Calculated properties

Crystal & Space group & Case & Method & Mean atomic volume [Å³/atom] & measured \\
\hline
Rb2CdCl2Br2 & I4/mmm & - & PBE0 & 34.1 & - \\
antifluorite disodium selenide & - & - & DFT-LDA & 24.5 & volume 26.31 Å³/atom (diffraction) \\
orthorhombic C1 N2 Nb2 V1 & Amm2, No. 38 & - & HSE & 10.1 & - \\
orthorhombic Be1 Se1 Te4 Zn4 & Imm2, No. 44 & +1.5% biaxial strain in the (100) plane & PET-OMat-S+D3(BJ) (machine-learned potential) & 26.3 & - \\
graphite (carbon) & P63/mmc, No. 194 & - & rVV10 & 8.9 & volume 8.82 Å³/atom (diffraction) \\
trigonal Cd1 Cl6 Cs1 Y1 & P312, No. 149 & - & r²SCAN+SOC & 35.5 & - \\
B19 MoRh & - & - & GGA-PBEsol & 14.3 & - \\
trigonal Ag2 Ca3 P4 Zn2 & P-3m1, No. 164 & - & r²SCAN+SOC & 20.2 & - \\
rhombohedral Nb3 S5 Se1 & R3, No. 146 & - & rVV10 & 20.4 & - \\
cubic Ag1 Ba1 Bi1 Sr1 & F-43m, No. 216 & at 4 GPa & rSCAN & 31.7 & - \\
rhombohedral As1 I1 Ra2 & R-3m, No. 166 & - & rev-vdW-DF2 & 44.9 & - \\
tetragonal Ba2 Ga1 O4 & I4/mmm, No. 139 & - & DFT-LDA & 14.5 & - \\
hexagonal Ga1 N2 Si1 V4 & P-6m2, No. 187 & - & PET-OMat-S (machine-learned potential) & 11.6 & - \\
tetragonal silver gallate & I-42d, No. 122 & -1.2% uniaxial strain along [110] & SevenNet-0 (machine-learned potential) & 14.1 & unstrained AgGaO2 (Pna21): volume 13.59 Å³/atom (293 K, diffraction) \\
hexagonal As1 Au1 Ca1 & P-6m2, No. 187 & +3% uniaxial strain along [1-100] & GGA-PBEsol & 22.4 & - \\
tetragonal Cs1 K1 Se1 & P42/mmc, No. 131 & - & PET-OMat-S (machine-learned potential) & 45.9 & - \\
orthorhombic Al1 Mo5 & Cmmm, No. 65 & - & r²SCAN & 15.5 & - \\
tetragonal La2 Mg1 N1 Zn1 & P4/mmm, No. 123 & - & GGA-PBEsol & 21.9 & - \\
trigonal Ag1 As2 La1 Zn1 & P3m1, No. 156 & - & GGA-PBEsol & 22.0 & - \\
monoclinic Ag1 Ca1 S3 Y1 & C2/m, No. 12 & - & GGA-PBEsol & 21.2 & - \\
tetragonal Br1 Hf1 I5 K2 & I4mm, No. 107 & - & GGA-PBEsol & 39.5 & - \\
tetragonal In1 Nb2 & I4/mmm, No. 139 & - & r²SCAN-L & 19.5 & - \\
Hg5Se2Te3 & R3m & +1.5% uniaxial strain along [1-100] & HSE & 33.1 & - \\
trigonal Al3 As1 N1 P1 & P3m1, No. 156 & at 16 GPa & WC & 15.4 & - \\